First-principles data

We ran DFT (r2SCAN) on Cu12GaSi3 (space group P4/mmm) and found that its volume is 11.8 Å³/atom.

When Sr5Ti2N6 (space group P-1) is calculated with DFT (r2SCAN), the volume is 17.5 Å³/atom.

We ran DFT (r2SCAN) on Lu2BiO2 (space group I4/mmm) and found that its volume is 19.0 Å³/atom.

We ran DFT (r2SCAN) on HfMoP (space group P-62m) and found that its volume is 15.6 Å³/atom.

We ran HSE06+D3 on Bi4As2S3 (space group P-3m1) and found that its volume is 25.0 Å³/atom.

We ran DFT (PBEsol) on cubic SnSc3B (space group Pm-3m) and found that its volume is 19.5 Å³/atom. Measurements on SnSc3B (Pm-3m) find a volume of 19.10 Å³/atom (diffraction).

When tetragonal In2GeS (space group I-42d) is calculated with HSE06+D3, the volume is 26.7 Å³/atom.

When triclinic Cd2AgLi9 (space group P-1) is calculated with r2SCAN+rVV10, the volume is 17.8 Å³/atom.